Computed values

DFT (PBE) gives TiAl (P-3m1) (4 + 4 superlattice) a computed bandgap energy of 0.0 eV. In the lab, TiAl (P4/mmm) shows a band gap of 0 eV (metallic, no gap). DFT (PBE) predicts that Ga₂La (No. 191) (remark: doubtful: it includes the strain energy of another functional's geometry) has a ΔEf of -0.7 eV atom⁻¹. Experiment gives Ga2La (P6/mmm) a formation enthalpy of -207.6 kJ/mol, or -0.7172 eV/atom (298 K, direct synthesis calorimetry). DFT (PBE) predicts that zinc-blende InP (F-43m) has an average volume per atom of 27 Å^3/atom. In experiments on it, the volume is 25.27 Å³/atom (diffraction). vdW-DF-C09 predicts that AuGa2 (Fm-3m) has an average volume per atom of 19 Å^3/atom. In experiments on it, the volume is 18.57 Å³/atom (diffraction).